DFT results

Compound & Symmetry & Functional & Remark & Result & observed \\
\hline
rhombohedral NbKO$_{3}$ & - & LDA & - & theoretical E$_{g}$ 2.11 eV & - \\
Ni$_{2}$CaSi$_{2}$ & #139 & r2SCAN & - & cell volume per atom 15.1 Å3/atom & - \\
cubic Rb$_{2}$Te & - & PBE0 & - & theoretical E$_{g}$ 3.41 eV & Rb2Te (phase not stated): band gap = 3.3 eV \\
SrCu2Si2 & I4/mmm & PBEsol & - & cell volume per atom 16.9 Å3/atom & volume = 17.64 Å³/atom (diffraction) \\
WRuN & #129 & PBEsol & - & bulk modulus B 360 GPa & - \\
NbV3 & Fm-3m & PBE & doubtful: it includes the strain energy of another functional's geometry & ΔE$_{mix}$ vs. Im-3m V and Im-3m Nb 52.04 meV per atom & - \\
L12 PdCu3 & Pm-3m & PBEsol & - & electronic DOS in a window of about ±0.2 eV centered on the Fermi energy 0.381 states/eV per atom; Drude plasma energy ħω_p averaged over directions 7.005 eV; ⟨ρλ⟩ (orientational average) 8.011 10⁻¹⁶ Ω m² & - \\
CoCuAl2 & Fm-3m & PET-OMat-S (machine-learned potential) & - & cell volume per atom 12.4 Å3/atom & - \\
Hf2Ni2SnGe & P-4m2 & PBEsol & - & cell volume per atom 17.2 Å3/atom & - \\
ordered Ba$_{0.25}$Sr$_{0.75}$S & #221 & r2SCAN & - & theoretical E$_{g}$ 2.73 eV & - \\
β-PbO$_{2}$ & - & LDA & - & heat of formation -1.14 eV/atom & formation enthalpy = -277.4 kJ/mol (tetragonal, 298 K) \\
YLu2B6 & R-3m & PBEsol & - & calculated density 8.277 g cm⁻³; average nearest-neighbor distance 2.116 Å; lattice constant a 5.606 Å; c lattice constant 11.14 Å; average bond length from Y to its 12 closest atoms 2.638 Å; average bond length from Lu to its 12 closest atoms 2.632 Å & - \\
GaAlSb2 & P-4m2 & PBE0 & - & theoretical E$_{g}$ 1.63 eV & - \\
ordered Ga$_{0.5}$Al$_{0.5}$P & #115 & PBEsol & - & lowest q = 0 optical phonon frequency ν$_{opt}$ (minus sign if imaginary) 116.9 cm^-1; isotropic average of the lattice thermal conductivity tensor at room temperature 46.07 W m-1 K-1; κ$_{ph}$(300 K) perpendicular to the c axis 49.09 W m-1 K-1; c-axis component of the lattice thermal conductivity tensor at room temperature 40.03 W m-1 K-1; average lattice thermal conductivity of the isotopically pure crystal at room temperature 47.16 W m-1 K-1 & - \\
LiInSi & F-43m & PBEsol & - & Voigt–Reuss–Hill shear modulus 43.72 GPa; polycrystalline Young's modulus (Hill) 103.7 GPa; elastic stiffness coefficient c$_{11}$ 104.7 GPa; elastic stiffness coefficient c$_{12}$ 30.23 GPa; elastic stiffness coefficient c$_{44}$ 48.68 GPa; ν$_{VRH}$ 0.186 & - \\
YRbS$_{2}$ & #166 & HSE06@PBE & - & theoretical direct gap E$_{g}$,dir 4.057 eV & - \\